DFT results

orthorhombic HfTi2CrN4 in Cmmm, orthorhombic, under uniaxial strain of +1% in the [010] direction by HSE06 => calculated energy gap 0.00 eV
wurtzite AlAs in P63mc, hexagonal, under uniaxial strain of +1% in the [0001] direction by PBEsol+D3 => cell volume per atom 23.1 A^3/atom [measured: unstrained AlAs (F-43m): volume 22.67 Å³/atom (diffraction)]
GaAlAs2 in R3m by r2SCAN => cell volume per atom 22.8 A^3/atom
orthorhombic Au7PtZr in Imm2, orthorhombic by PBEsol => ΔEf -0.22 eV per atom
tetragonal Mg4Au3 in I4/mmm, tetragonal, +2.4% equibiaxial strain in (110) by HSE06 => cell volume per atom 19.3 A^3/atom
orthorhombic PtCe in Cmcm, orthorhombic by rSCAN => near-Fermi-level density of states (DOS, window half-width ≈ 0.2 eV) 2.975 states/eV per atom, Fermi-surface average of vF 1.291 10⁵ m/s, spin polarisation near the Fermi level 65.45 %, largest atomic spin magnetic moment 0.488 Bohr magnetons
tetragonal NiCo2Fe5 in P42/mmc, tetragonal by SevenNet-0 (machine-learned potential) => maximum zone-centre vibrational frequency of the computational cell 260.9 cm⁻¹, ΔE vs. I4/mmm order 3.673 meV per atom
tetragonal SrCs2F4 in I4/mmm, tetragonal by PBEsol => ΔEf -3.21 eV per atom
monoclinic Cr2MoVC2 in Pm, monoclinic by r2SCAN => bulk modulus B0 284 GPa
rhombohedral ZnSiO3 in R32, rhombohedral by PBEsol => bulk modulus B0 231 GPa [measured: ZnSiO3 (high-pressure P21/c clinopyroxene): bulk modulus 68 GPa (K0 of high-pressure phase)]
beta-PbO, under 4 GPa by HSE06 => calculated energy gap 2.76 eV [measured: PbO (Pbcm) at ambient pressure: band gap 2.7 eV (at an unstated temperature)]
trigonal Al2Ca2Te5 in P-3m1, trigonal, -0.8% equibiaxial strain in (0001) by HSE06+D3 => strain component in the direction normal to (0001) 0.568 %
triclinic C6H2B2Cl2O4 in P-1, triclinic, under 2 GPa by HSE06+D3 => calculated minimum direct band gap 4.519 eV
monoclinic ordered NbSe0.5S0.5 in Cm, monoclinic by PBEsol+DMFT => largest local d moment surviving at long times in the paramagnet 0.139 Bohr magnetons, largest instantaneous d-shell magnetic moment 1.734 Bohr magnetons, quasiparticle mass renormalization 1.124
orthorhombic Co6FeMn in Cmmm, orthorhombic by LDA (remark: doubtful) => spin polarisation near the Fermi level -9.17 %
tetragonal SnGaFe6 in P4/mmm, tetragonal by PBEsol => calculated energy gap 0.00 eV
orthorhombic ZnIr2YLa in Pmmn, orthorhombic, under 6 GPa by r2SCAN => cell length a 5.816 angstrom, unit-cell edge length b 8.306 angstrom, lattice parameter c 8.301 angstrom, density 11.22 g/cm^3, average nearest-neighbor distance 2.692 angstrom, shortest Ir nearest-neighbour distance 2.519 angstrom
rhombohedral AuSr2P in R3m, rhombohedral, keeping the Ba2AuP lattice by PBEsol => conduction-band effective mass 0.43 m₀
monoclinic AgNCO in Cm, monoclinic by rVV10 => conduction-band effective mass 1.11 m₀
cubic LaSi3 in Pm-3m, cubic by MACE-MPA-0 (machine-learned potential) => polycrystalline Poisson's ratio ν (Hill average) 0.295, polycrystalline longitudinal sound velocity 5.409 km s⁻¹, transverse wave speed cT in a polycrystalline solid 2.917 km s⁻¹, θD^el 356.9 K
CuGa4AlTe8 in P-42m, +3% uniaxial strain along [001] by HSE06 => cell volume per atom 30.9 A^3/atom
monoclinic Zn3Cd3S2Se4 in Cm, monoclinic by vdW-DF3-opt2 (remark: doubtful: it includes the strain energy of another functional's geometry) => ΔEf -0.65 eV per atom
monoclinic SnWS4 in Cm, monoclinic, keeping the WSnSe4 lattice by r2SCAN+rVV10 => near-Fermi-level density of states (DOS, window half-width ≈ 0.2 eV) 0.294 states/eV per atom
trigonal Ga3AlAsSb3 in P3m1, trigonal, +2% equibiaxial strain in (0001) by PET-OMat-S (machine-learned potential) => cell volume per atom 29.5 A^3/atom